First-principles data

Li2PtF6 (P42/mnm) by r2SCAN shifted to the HSE06 gap -> refractive index at long wavelengths 1.64, electronic permittivity 2.68, refractive index at 589 nm 1.66, birefringence at long wavelengths 0.062, birefringence at 589 nm 0.066, Abbe number 46 [measured: refractive index 1.566 (single crystal, least principal value)]
BaAu2SnS4 (I222) by r2SCAN+rVV10 shifted to the HSE06 gap -> refractive index at long wavelengths 2.55, electronic permittivity 6.49, refractive index at 589 nm 2.78, birefringence at long wavelengths 0.183, birefringence at 589 nm 0.205, onset of direct absorption at 1 per μm 2.67 eV
CsBCl3 (Pnnm) by r2SCAN+rVV10 shifted to the HSE06 gap -> refractive index at long wavelengths 1.70, electronic permittivity 2.90, refractive index at 589 nm 1.72, birefringence at long wavelengths 0.048, birefringence at 589 nm 0.052, Abbe number 51
half-Heusler TiNiSn by r2SCAN shifted to the HSE06 gap -> refractive index at long wavelengths 4.53, electronic permittivity 20.5, refractive index at 589 nm 5.02, onset of direct absorption at 1 per μm 1.59 eV, calculated onset above band gap 0.99 eV, onset of direct absorption at 10 per μm 1.59 eV
Na3IrCl7 (Cm) by r2SCAN+rVV10 shifted to the HSE06 gap -> refractive index at long wavelengths 1.84, electronic permittivity 3.38, refractive index at 589 nm 2.20, birefringence at long wavelengths 0.179, birefringence at 589 nm 0.782, onset of direct absorption at 1 per μm 1.43 eV
LiFeAs2O7 (C2, #5) by r2SCAN+U shifted to the HSE06 gap -> refractive index at long wavelengths 1.85, electronic permittivity 3.42, refractive index at 589 nm 1.89, birefringence at long wavelengths 0.055, birefringence at 589 nm 0.059, Abbe number 27
GaS (P-6m2) by r2SCAN+rVV10 shifted to the HSE06 gap -> refractive index at long wavelengths 2.49, electronic permittivity 6.20, refractive index at 589 nm 2.63, birefringence at long wavelengths 0.046, birefringence at 589 nm 0.020, onset of direct absorption at 1 per μm 2.92 eV [measured: GaS (P63/mmc): refractive index 2.715 (at 633 nm); GaS (beta, hexagonal layered, P63/mmc): electronic permittivity 6.54 (single crystal, in the basal plane, 300 K, refractive index dispersion from transmission and reflection)]
calcium silver scandium telluride Ca2AgScTe4 (P2/m, #10) by r2SCAN+rVV10 shifted to the HSE06 gap -> refractive index at long wavelengths 2.89, electronic permittivity 8.36, refractive index at 589 nm 3.89, birefringence at long wavelengths 0.123, birefringence at 589 nm 1.096, onset of direct absorption at 1 per μm 1.32 eV
AgBS2 (R3c) by r2SCAN shifted to the HSE06 gap -> refractive index at long wavelengths 2.26, electronic permittivity 5.12, refractive index at 589 nm 2.40, birefringence at long wavelengths 0.353, birefringence at 589 nm 0.428, Abbe number 11
Ba2Pb(OH)6 (R-3) by r2SCAN+rVV10 shifted to the HSE06 gap -> refractive index at long wavelengths 1.87, electronic permittivity 3.49, refractive index at 589 nm 1.91, birefringence at long wavelengths 0.004, birefringence at 589 nm 0.003, Abbe number 27
yttrium cadmium indium sulfide YCdInS4 (Imma, #74) by r2SCAN shifted to the HSE06 gap -> refractive index at long wavelengths 2.42, electronic permittivity 5.87, refractive index at 589 nm 2.63, birefringence at long wavelengths 0.029, birefringence at 589 nm 0.046, onset of direct absorption at 1 per μm 2.26 eV
rubidium promethium hafnium selenide Rb2Pm2HfSe6 (C2/m, #12) by r2SCAN+rVV10 shifted to the HSE06 gap -> refractive index at long wavelengths 2.35, electronic permittivity 5.53, refractive index at 589 nm 2.56, birefringence at long wavelengths 0.204, birefringence at 589 nm 0.313, onset of direct absorption at 1 per μm 3.07 eV
PdH2S4O14 (P21/c, #14) by r2SCAN+rVV10 shifted to the HSE06 gap -> refractive index at long wavelengths 1.67, electronic permittivity 2.77, refractive index at 589 nm 1.69, birefringence at long wavelengths 0.030, birefringence at 589 nm 0.029, Abbe number 41
C16H12Cl2O4 (P-1, #2) by r2SCAN+rVV10 shifted to the HSE06 gap -> refractive index at long wavelengths 1.77, electronic permittivity 3.12, refractive index at 589 nm 1.81, birefringence at long wavelengths 0.228, birefringence at 589 nm 0.251, Abbe number 22
rubidium potassium bismuth selenide RbK2BiSe3 (P213, #198) by r2SCAN+rVV10 shifted to the HSE06 gap -> refractive index at long wavelengths 2.20, electronic permittivity 4.84, refractive index at 589 nm 2.39, Abbe number 6.9, onset of direct absorption at 1 per μm 3.00 eV, calculated onset above band gap 0.01 eV
TlPuCl5 (C2/c) by r2SCAN+rVV10 shifted to the HSE06 gap -> refractive index at long wavelengths 1.96, electronic permittivity 3.84, refractive index at 589 nm 2.06, birefringence at long wavelengths 0.092, birefringence at 589 nm 0.121, onset of direct absorption at 1 per μm 2.33 eV
radium mercury fluoride Ra2HgF6 (Immm, #71) by r2SCAN shifted to the HSE06 gap -> refractive index at long wavelengths 1.60, electronic permittivity 2.56, refractive index at 589 nm 1.62, birefringence at long wavelengths 0.006, birefringence at 589 nm 0.006, Abbe number 54
Ba6Si2HBr3 (C2/m, #12) by r2SCAN+rVV10 shifted to the HSE06 gap -> refractive index at long wavelengths 3.06, electronic permittivity 9.38, refractive index at 589 nm 2.36, birefringence at long wavelengths 0.288, birefringence at 589 nm 0.679, onset of direct absorption at 1 per μm 0.63 eV
barium strontium lead selenide Ba2SrPbSe4 (P2/m, #10) by r2SCAN shifted to the HSE06 gap+SOC -> refractive index at long wavelengths 2.51, electronic permittivity 6.30, refractive index at 589 nm 2.78, birefringence at long wavelengths 0.044, birefringence at 589 nm 0.094, onset of direct absorption at 1 per μm 2.56 eV
lead tin sulfide PbSn3S4 (Pm, #6) by r2SCAN+rVV10 shifted to the HSE06 gap -> refractive index at long wavelengths 3.61, electronic permittivity 13.1, refractive index at 589 nm 4.78, birefringence at long wavelengths 0.431, birefringence at 589 nm 0.881, onset of direct absorption at 1 per μm 1.54 eV
CuFeCr4Se4S4 (F-43m) by r2SCAN shifted to the HSE06 gap -> refractive index at long wavelengths 3.41, electronic permittivity 11.7, refractive index at 589 nm 2.88, onset of direct absorption at 1 per μm 1.54 eV, calculated onset above band gap 0.62 eV, onset of direct absorption at 10 per μm 1.64 eV
SeBrCl3 (Cc) by r2SCAN+rVV10 shifted to the HSE06 gap -> refractive index at long wavelengths 2.32, electronic permittivity 5.40, refractive index at 589 nm 2.50, birefringence at long wavelengths 0.144, birefringence at 589 nm 0.168, Abbe number 9.4
thallium gadolinium beryllium fluoride TlGdBeF6 (P21/m, #11) by r2SCAN shifted to the HSE06 gap -> refractive index at long wavelengths 1.61, electronic permittivity 2.60, refractive index at 589 nm 1.63, birefringence at long wavelengths 0.014, birefringence at 589 nm 0.015, Abbe number 59
LiBaNpO5 (C2/c) by r2SCAN shifted to the HSE06 gap+SOC -> refractive index at long wavelengths 1.98, electronic permittivity 3.93, refractive index at 589 nm 2.06, birefringence at long wavelengths 0.074, birefringence at 589 nm 0.061, onset of direct absorption at 1 per μm 2.89 eV
C8H8Br2N2O3 (Cc, #9) by r2SCAN+rVV10 shifted to the HSE06 gap -> refractive index at long wavelengths 1.73, electronic permittivity 2.99, refractive index at 589 nm 1.75, birefringence at long wavelengths 0.092, birefringence at 589 nm 0.102, Abbe number 38
CTA (CsTiO(AsO4)) by r2SCAN shifted to the HSE06 gap -> refractive index at long wavelengths 1.89, electronic permittivity 3.56, refractive index at 589 nm 1.93, birefringence at long wavelengths 0.054, birefringence at 589 nm 0.064, Abbe number 27 [measured: refractive index 1.915 (single crystal, at 1320 nm, greatest principal value, 298 K), size of the birefringence 0.07 (at 1064 nm)]
calcium vanadium oxide CaVO3 (P-1, #2) by r2SCAN+U shifted to the HSE06 gap -> refractive index at long wavelengths 2.08, electronic permittivity 4.34, refractive index at 589 nm 2.16, birefringence at long wavelengths 0.257, birefringence at 589 nm 0.301, Abbe number 17
Sr2ZnGe2O7 (P-421m, #113) by r2SCAN shifted to the HSE06 gap -> refractive index at long wavelengths 1.72, electronic permittivity 2.95, refractive index at 589 nm 1.74, birefringence at long wavelengths 0.039, birefringence at 589 nm 0.040, Abbe number 48
potassium bismuth scandium oxide K4BiSc3O8 (R-3m, #166) by r2SCAN shifted to the HSE06 gap -> refractive index at long wavelengths 1.98, electronic permittivity 3.93, refractive index at 589 nm 2.04, birefringence at long wavelengths 0.118, birefringence at 589 nm 0.125, Abbe number 25
TlHgSbS3 (P21/m, #11) by r2SCAN+rVV10 shifted to the HSE06 gap -> refractive index at long wavelengths 3.15, electronic permittivity 9.93, refractive index at 589 nm 3.97, birefringence at long wavelengths 0.560, birefringence at 589 nm 1.199, onset of direct absorption at 1 per μm 1.93 eV
Hg2SiF8 (C2/m, #12) by r2SCAN shifted to the HSE06 gap -> refractive index at long wavelengths 1.59, electronic permittivity 2.53, refractive index at 589 nm 1.61, birefringence at long wavelengths 0.089, birefringence at 589 nm 0.101, Abbe number 41
NaCO2Br (C2/m) by r2SCAN shifted to the HSE06 gap -> refractive index at long wavelengths 1.55, electronic permittivity 2.41, refractive index at 589 nm 1.57, birefringence at long wavelengths 0.192, birefringence at 589 nm 0.198, Abbe number 41